Simulation summary

hexagonal BN (space group P-6m2), free-standing 2D crystal, 3 layers
functional: rVV10
electron affinity (EA): 1.41 eV
experimental value: BN (cubic, F-43m): electron affinity -0.3 eV

hexagonal LaRh3B2 (space group P6/mmm)
functional: GGA-PBE
mean atomic volume: 13.8 Å^3/atom
experimental value: volume 13.63 Å³/atom (diffraction)

Hf2ZrSe6 (space group P-3m1), neutral Hf vacancy, 36-atom cell
functional: PBE+D3(BJ)
avg. 1NN radial relaxation around the defect (+ outward, − inward): -0.053 Å
maximum atomic displacement in the host lattice: 0.087 Å

Ga8P5N3 (space group I-4m2)
functional: PET-MAD-S 1.6+D3(BJ) (machine-learned potential)
mean atomic volume: 16.4 Å^3/atom

zinc-blende AlP
functional: PET-MAD-S 1.6 (machine-learned potential)
mean atomic volume: 20.5 Å^3/atom

tetragonal ZrTiO4 (space group I-4m2)
functional: HSE03
calculated energy gap: 3.48 eV
experimental value: ZrTiO4 (alloy, Pbcn): band gap 3.65 eV (diffuse reflectance at room temperature)

MoWGe2Si2 (space group I41md)
functional: PET-OMat-S (machine-learned potential)
compression modulus: 180 GPa

trigonal CuInTe2 (space group P3m1)
functional: GGA-PBE
remark: doubtful
Hill-averaged shear modulus G_H: 16.86 GPa
Young's modulus (Voigt–Reuss–Hill average): 44.38 GPa
single-crystal elastic constant C11: 66.26 GPa
single-crystal elastic constant C12: 31.67 GPa
single-crystal elastic constant C13: 20.91 GPa
single-crystal elastic constant C33: 82.45 GPa
experimental value: CuInTe2 (chalcopyrite, I-42d): Young's modulus 64 GPa (ultrasound)

tetragonal Li4BaP2 (space group I4_1/amd), neutral P self-interstitial (P_i), 28-atom cell, from the pure elements
functional: GGA-PBE
remark: doubtful: it includes the strain energy of another functional's geometry
formation energy: 0.66 eV

matlockite PbFCl
functional: GGA-PBE
calculated lowest direct bandgap: 3.404 eV
experimental value: optical gap 4.59 eV (single crystal, transmission edge)

orthorhombic PtNiSi2 (space group Pmn2_1), neutral missing Ni atom (V_Ni), 32-atom cell
functional: GGA-PBE
avg. 1NN radial relaxation around the defect (+ outward, − inward): -0.041 Å
maximum atomic displacement in the host lattice: 0.131 Å

rhombohedral CuNbO3(11-20) (space group R-3c), 10.3 Å film
functional: AM05
calculated energy gap: 0.91 eV
experimental value: bulk CuNbO3 (C2/m): band gap 1.89 eV (powder, diffuse reflectance)

Pt2Mo-type VNi2(0 1 0) (space group Immm), 5.3 Å film
functional: LDA
surface energy σ: 3.75 J/m^2

monoclinic SnGeS2Se2 (space group P2_1/m)
functional: r²SCAN
remark: doubtful
average electron effective mass: 0.38 m_e

tetragonal Ru3Ag(1 1 0) (space group P4/mmm), 3.8 Å film
functional: GGA-PBEsol
work function φ: 4.94 eV

ZnIn2Se4 (space group I-4), Cd substituting for In (site 1 of 2), under +0.75% of biaxial strain in the (001) plane, 25% Cd
functional: LDA
calculated largest E_g near the Fermi energy: 0.853 eV
calculated energy separation between the highest filled and lowest empty states: 0.000 eV
experimental value: undoped ZnIn2Se4 (defect chalcopyrite, I-4): band gap 1.82 eV (photoelectric)